Formula, Space group, System, Theory, Remark, Magnetic moment per atom [μB/atom], experiment
Cr3Si, Fm-3m, "(110) facet, 4.0 Å thick film", DFT (PBEsol), doubtful, 0.5, -
AlCoFeV, F-43m, -, DFT-LDA, -, 0.2, -
CdMnS2, Pmn2_1, "(100) facet, 8.2 Å thick film", DFT (PBEsol), -, 1.2, -
HfO6RuSr2, I4/m, -, DFT (PBE), -, 0.2, -
CoCuAl, -, "(100) film, about 7 Å thick, with Ti for the outermost Al", vdW-DF, -, 0.1, -
hexagonal Gd2O3, P-3m1, -, WC, -, 2.8, -
AuMn2NiSb2, R3m, -, DFT (PBEsol), -, 1.5, -
NiCu2, Immm, "(100) surface, 3.7 Å film", r2SCAN meta-GGA, -, 0.2, -
NiAs, -, "(11-20) film, about 7 Å thick, with Mn for the outermost Ni", DFT (PBEsol), -, 0.7, -
Co3Cu2AgSn2, Pmm2, -, rSCAN, -, 0.6, -
FOV, Pmmn, -, DFT-LDA, -, 0.7, -
1T-CrTe2, -, -, r²SCAN+rVV10, -, 0.9, saturation moment per atom 0.7 μB (magnetisation)
AlCo, -, "slab cut parallel to the (100) plane, ≈8-Å-thick layer, indices in the ordered crystal's lattice basis", DFT-LDA, -, 0.2, -
CrFe2, -, "slab cut parallel to the (10-10) plane, approx. thickness: 10 Å, orientation: {211} (parent cubic basis), substitution: Ru for outermost Fe", DFT (PBE), doubtful, 0.7, -
L10 NiPt, P4/mmm, -, DFT (PBE), -, 0.5, "Ni0.5Pt0.5 (alloy, Fm-3m): saturation moment per atom 0.22 μB (average moment per atom)"
CoTa2O6, P42/mnm, "(001) surface, 4.5 Å film", HSE06 hybrid DFT, -, 0.3, -
Mn9Cu3C2N, P-3m1, -, DFT (PBE), -, 1.3, -
B2FeMn, Pmc2_1, "(010) facet, 12.1 Å thick film", DFT (PBE), -, 0.9, -
CoIr, -, "slab cut parallel to the (001) plane, approx. thickness: 9 Å, orientation: {311} (parent cubic basis), substitution: Pt for outermost Ir", DFT (PBE), -, 1.0, -
Au4CoCuSn2, I4mm, -, DFT (PBEsol), -, 0.2, -
MnHgSSe, P3m1, "(11-20) surface, 8.3 Å film", DFT (PBEsol), -, 1.2, -
MnP, Pnma, "(100) surface, 10.3 Å film", DFT (PBE), -, 0.9, -
AsFe2, P4/nmm, "(001) facet, 5.8 Å thick film", DFT (PBEsol), -, 1.3, -
Co2Pd, Immm, "(100) facet, 3.9 Å thick film", vdW-DF, -, 1.4, -
AuCu, -, "slab cut parallel to the (110) plane, roughly 10 Å in thickness, outermost Au sites occupied by Ti", DFT (PBE), -, 0.1, -
CoFe, R-3m, "(11-20) facet, 7.5 Å thick film", DFT (PBE), -, 2.2, -
NbNiO4, P2/c, -, r²SCAN+rVV10, -, 0.2, -
Fe3Co2Pd, Cmmm, -, DFT (PBE), -, 2.1, -
Co, Fm-3m, "(111) facet, 8.0 Å thick film", DFT (PBEsol), -, 1.6, -
GdLuO3, Pnma, -, HSE06 hybrid DFT, -, 1.4, -
BaEuO2, P4/mmm, -, r2SCAN meta-GGA, -, 1.7, -
CoFeScTa, P4mm, "(110) facet, 8.7 Å thick film", DFT-LDA, -, 0.0, -